First-principles data

## Si₃CGe₂ (C222₁), Sn replacing C, substituted fraction x = 1/4
HSE06 hybrid DFT results
ΔE_sub: 1.42 eV

## Mn₂AlSi (P4/mmm), (110)-oriented surface, thickness t = 4.1 Å
HSE06 hybrid DFT results
net magnetization: 1.78 μB/atom

## TaIr₈ (I4/mmm)
MS-PBEl results
remark: doubtful: it includes the strain energy of another functional's geometry
E_form: -0.24 eV/atom

## Mg₄NiCu (P4/mcc)
r²SCAN+rVV10 results
mean density of states in a window of roughly ±0.4 eV centred on E_F: 0.376 states/eV per atom

## CsCl-type FeSi, (110)-oriented surface, thickness t = 13.5 Å
DFT (PBEsol) results
computed VBM–CBM gap: 0.00 eV
expt.: bulk FeSi (cubic B20, P213): band gap 0.07 eV (single crystal, infrared reflectivity)

## Ti2Pt2NiCuAl2 (P-4m2)
r²SCAN+rVV10 results
mean density of states in a window of roughly ±0.4 eV centred on E_F: 0.572 states/eV per atom

## scheelite-type ScVO₄ (I4₁/a), neutral Sc-site vacancy, 24 atoms/cell
r²SCAN+D3(BJ) results
computed widest band gap in the vicinity of the Fermi level: 1.829 eV
computed energy gap between occupied and unoccupied states: 0.000 eV
expt.: undoped ScVO4 (I41/amd): optical gap 3.49 eV (77 K, lowest band of the luminescence excitation spectrum)

## RbNaHg₂Br₆ (R3̄)
DFT (PBEsol) results
cell length a: 7.116 angstrom
c-axis length: 24.85 angstrom
crystallographic density D_x: 4.522 g cm⁻³
average nearest-neighbor distance: 2.874 angstrom
shortest nearest-neighbor distance: 2.795 angstrom